Compound  Space group  Case  Theory  Remark  Result  observed
AgTe2S  Cm  -  optB88-vdW  -  density of states within about 0.2 eV of the Fermi level 0.367 states/eV per atom; mean Fermi velocity 4.681 10⁵ m/s; Drude plasma energy (mean over directions) 3.019 eV; resistivity times mean free path, ρλ (mean over directions) 29.23 10⁻¹⁶ Ω m²  -
V₂CuLiMg₂O₈  #38  -  MS0  -  volume 10.9 Å³ per atom  -
anti-CdI2-type dititanium oxide  -  -  HISS  -  density of states within about 0.2 eV of the Fermi level 0.227 states/eV per atom; mean Fermi velocity 5.570 10⁵ m/s  -
AsSBr  #2  external pressure of 6 GPa  rVV10  -  lattice constant a 3.637 Å; lattice constant b 6.311 Å; lattice constant c 6.738 Å; density 4.655 g/cm³; mean distance to the nearest neighbour 2.572 Å; shortest distance from As to its first shell of neighbours 2.445 Å  -
Mo₂SSe₂Te  #160  -  r²SCAN+D3(BJ)-ATM  -  formation energy -0.68 eV per atom  -
sodium arsenide  #194  -  GW (G0W0 from PBE)  -  calculated band gap 0.68 eV  -
Ag3VTe4  P-43m  +2% biaxial strain in the (110) plane, other dimensions held  HSE06  -  mean distance to the nearest neighbour 2.643 Å; shortest distance from Ag to its first shell of neighbours 2.764 Å; longest distance from Ag to its first shell of neighbours 2.775 Å  -
Zn₄MgS₄Se  #160  (0001) biaxial strain, ε = +2%  r2SCAN  -  strain normal to the (0001) plane -1.248 %  -
In5GaAs6  P-4m2  -  PBEsol  doubtful  mean lattice thermal conductivity at 300 K 14.07 W/(m K); lattice thermal conductivity along the c axis at 300 K 11.88 W/(m K); mean lattice thermal conductivity at 300 K with a single isotope of each element 14.10 W/(m K)  -
Rh₄TiCd₃  #123  -  PET-OMat-S (machine-learned potential)  without LO-TO splitting  highest zone-center phonon frequency 228 cm⁻¹  -
MoCu₂Br₆  #148  (0001) biaxial strain, ε = +2.4%  r2SCAN  -  density of states within about 0.2 eV of the Fermi level 0.614 states/eV per atom; spin polarisation near the Fermi level 98.93 %; largest spin moment on one atom 2.007 μB  -
frohbergite (iron ditelluride)  -  -  r2SCAN  -  elastic Debye temperature 372.4 K  -
AlPt₂Sr₂  #71  -  PBEsol  -  density of states within about 0.2 eV of the Fermi level 0.457 states/eV per atom; Drude plasma energy (mean over directions) 4.020 eV; resistivity times mean free path, ρλ (mean over directions) 18.69 10⁻¹⁶ Ω m²  -
Cs₂Te₅  #12  -  PBEsol  -  elastic Debye temperature 124.3 K  -
SrBaCsO₆I  #146  -  TASK  -  mean electron effective mass 1.25 electron masses  -
MnLaSbO₆  #149  -  PBEsol+U  -  net magnetic moment 0.33 μB per atom  -
GaIn₃SbPAs₂  #8  -  r2SCAN  -  volume 27.9 Å³ per atom  -
Cd4ZnSe2Te3  R3m  -  LAK  doubtful: it includes the strain energy of another functional's geometry  formation energy -0.64 eV per atom  -
Cd3ZnS4  P-43m  at 6 GPa  r2SCAN  -  mean lattice thermal conductivity at 300 K 4.541 W/(m K); mean lattice thermal conductivity at 300 K with a single isotope of each element 4.664 W/(m K)  -
PdIn2  I4/mcm  -  r²SCAN+SOC  -  volume 20.5 Å³ per atom  -
IrV  #141  -  HISS  -  volume 13.3 Å³ per atom  IrV (P4/mmm): volume 13.79 Å³/atom (diffraction)
Ni₃Ti₂  #12  same cell size and shape as Ti₂Pt₃  PBEsol  without LO-TO splitting  highest zone-center phonon frequency 204 cm⁻¹  -
In₆ScY  #123  -  PBEsol  -  resistivity at 300 K 19.5 μΩ cm  -
Cd₆TeSe₅  #8  -  r2SCAN  -  mean electron effective mass 0.09 electron masses  -
inverse Heusler GaNiFe₂  -  -  LDA  without LO-TO splitting  highest zone-center phonon frequency 274 cm⁻¹  -
AlGaN₂  #156  external pressure of 6 GPa  GLLB-SC  -  hole mass (harmonic mean over directions) 0.773 m_e  -
AgPdSc₂  #123  -  r2SCAN  -  resistivity times mean free path, ρλ (in the basal plane) 8.021 10⁻¹⁶ Ω m²; resistivity times mean free path, ρλ (along c) 8.227 10⁻¹⁶ Ω m²  -
AcNaTe₂  #166  -  PBEsol  -  volume 35.6 Å³ per atom  -
Sr2CdO3  Immm  -  MACE-MPA-0 (machine-learned potential)  -  lowest optical phonon at the zone centre (negative if imaginary) 88.49 cm⁻¹  -
Ti₃HfSi₂C₆  #156  -  r²SCAN-L  doubtful  mean electron effective mass 0.80 electron masses  -
monoclinic gallium oxide  -  (001) biaxial strain, ε = +2%  r2SCAN  -  lattice constant a 12.50 Å; lattice constant b 3.100 Å; lattice constant c 5.749 Å; density 5.763 g/cm³; mean distance to the nearest neighbour 1.871 Å; shortest distance from O to its first shell of neighbours 1.836 Å  Ga2O3 (beta (monoclinic), C2/m): a = 12.2 Å (300 K, on the paper's own axes); unstrained Ga2O3 (β, C2/m): density 5.95 g/cm³
CdPb₃Se₃Te  #160  -  HSE06  -  lowest optical phonon at the zone centre (negative if imaginary) 26.79 cm⁻¹  -